Simulation summary

Crystal & Symmetry & Case & expt. & Theory & Remark & Result \\
\hline
Pt2NiZn & I4/mmm, #139 & (100) facet, 3.9 Å film & - & r2SCAN & - & mean distance to the closest neighbouring atom 2.559 Å; slab thickness d between the centres of the outermost atoms 2.321 Å; shortest interatomic distance d_min 2.540 Å \\
Ge10Si5C & P1, #1 & neutral germanium monovacancy (site 5 of 10), 32-atom cell & - & r2SCAN+D3(BJ) & - & density of states N(E) averaged over approximately E_F ± 0.4 eV 0.156 states/eV per atom \\
Sc6Al2N & Fm-3m, #225 & - & - & HSE06 & - & formation energy per atom -0.7 eV per atom \\
Ba2IrAuGe & P4/nmm & (110) surface, 4.3 Å film & - & PBEsol & - & mean distance to the closest neighbouring atom 2.781 Å; slab thickness d between the centres of the outermost atoms 3.399 Å; shortest interatomic distance d_min 2.350 Å \\
beryllia & P63/m, #176 & (0001) facet, 8.3 Å film & - & SCAN & doubtful: it includes the strain energy of another functional's geometry & γ_surf 1.4 J m⁻² \\
HfMn2Pt9 & P4/mmm, #123 & silver at the platinum position (site 4 of 4), 11.1% Ag & - & BEEF-vdW & - & density of states N(E) averaged over approximately E_F ± 0.4 eV 0.586 states/eV per atom; degree of spin polarisation around E_F 26.16 %; M_tot per cell 8.651 μB; maximum site-projected spin moment 3.907 μB \\
Nb2WS4Se2 & - & antimony at the selenium position in a sheet, 1 in 8 & - & r2SCAN & - & substitutional energy 1.8 eV \\
Nb2V2CN3 & P3m1, #156 & (11-20) facet, 4.3 Å film & - & r2SCAN & - & γ_surf 2.8 J m⁻² \\
IrIn2 & I4/mcm, #140 & (101) facet, 10.7 Å film & - & PBEsol & - & γ_surf 1.0 J m⁻² \\
Be2AlGaSi2N6 & P1, #1 & - & - & PBEsol & - & theoretical bandgap 4.5 eV \\
W2Rh9Zn & P4/mmm & Co substituting for Rh (site 4 of 4), 11.1% Co & - & PBEsol+SOC & - & density of states N(E) averaged over approximately E_F ± 0.4 eV 0.871 states/eV per atom \\
RuRh2Pt6 & C2/m, #12 & (010) facet, 7.7 Å film & - & MACE-MPA-0 (machine-learned potential) & - & γ_surf 2.2 J m⁻² \\
Rb4HfTe4 & I-42m, #121 & (110) facet, 10.5 Å film & - & HSE06 & - & mean distance to the closest neighbouring atom 3.131 Å; slab thickness d between the centres of the outermost atoms 9.703 Å; shortest interatomic distance d_min 2.673 Å \\
WTiC2 & P31m & (10-10) surface, 5.9 Å film & - & TM & - & electron work function 5.0 eV \\
La3Pd2Sn4 & C2/m, #12 & (010) facet, 9.4 Å film & - & HSE06 & doubtful: it includes the strain energy of another functional's geometry & γ_surf 1.0 J m⁻² \\
Sr2ZnGe2OS6 & P-421m & - & band gap = 3.73 eV (optical) & HSE06 & - & theoretical bandgap 3.6 eV \\